| compound | symmetry | case | method | remark | result | experimental value |
|---|---|---|---|---|---|---|
| CdZn4S2Se3 | I-4m2 | - | PET-OMat-S (machine-learned potential) | - | Voigt–Reuss–Hill shear modulus 25.80 GPa; Young's modulus (Voigt–Reuss–Hill average) 67.34 GPa; elastic tensor component C11 98.49 GPa; elastic tensor component C12 26.79 GPa; elastic tensor component C13 46.87 GPa; elastic tensor component C33 80.38 GPa | - |
| ScInTe2 | R-3m | - | PBEsol | - | E_f -0.84 eV per atom | - |
| Ba2NiN2 | I4/mmm | - | HSE06 | - | calculated band gap Eg 1.47 eV | - |
| CuPtNiGa | P4/nmm | constrained to the PtAuNiGa lattice | HSE06 | - | calculated band gap Eg 0.00 eV | - |
| rock salt NpP | - | - | PBEsol | - | K0 102 GPa | - |
| C10H24Cu2N4O8 | P-1 | pressure: 4 GPa | rVV10 | not the ground state; doubtful; without LO-TO splitting | top zone-centre optical mode 3125 cm-1 | - |
| C10H7F2NO3S | P-1 | - | HSE06+D3 | - | cell volume per atom 11.4 Å³ per atom | - |
| Fe2Mn3Pt | P-3m1 | - | PBEsol | - | net magnetic moment μ 1.82 μ_B/atom | - |
| TiMoP2 | P6_3/mmc | - | r²SCAN | - | average DOS within approximately ±0.2 eV of the Fermi level 0.492 states/eV per atom; Voigt–Reuss–Hill shear modulus 112.9 GPa; Young's modulus (Voigt–Reuss–Hill average) 280.1 GPa; elastic tensor component C11 259.7 GPa; elastic tensor component C12 99.34 GPa; elastic tensor component C13 144.4 GPa | - |
| C18H14O2S2 | P-1 | - | HSEsol | - | calculated band gap Eg 1.31 eV | - |
| In4GaN5 | I-4m2 | - | r²SCAN | doubtful: the gap is so narrow that the bands may be crossed or inverted | calculated minimum direct band gap 0.121 eV | Ga0.2In0.8N (alloy, P63mc): band gap 0.98 eV (film, 10 K, photoluminescence) |
| Kr | Fm-3m | - | r²SCAN | doubtful | orientationally averaged effective hole mass (harmonic average) 2.798 m_0 | - |
| Ti4Cu3 | I4/mmm | - | MACE-MPA-0 (machine-learned potential) | - | cell volume per atom 14.8 Å³ per atom | - |
| PbMg2ZnTe4 | Pmm2 | - | DD-PBE0 | - | calculated band gap Eg 1.66 eV | - |
| Tl4MnSnF12 | R-3m | at 4 GPa | PBEsol | - | relative volume variation -11.89 % | - |
| Ni3In | P63/mmc | -2.4% uniaxial strain along [0001] | PET-OMat-S (machine-learned potential) | - | E_strain 5.057 meV atom⁻¹; axial stress under uniaxial loading (tensile positive) -5.246 GPa | - |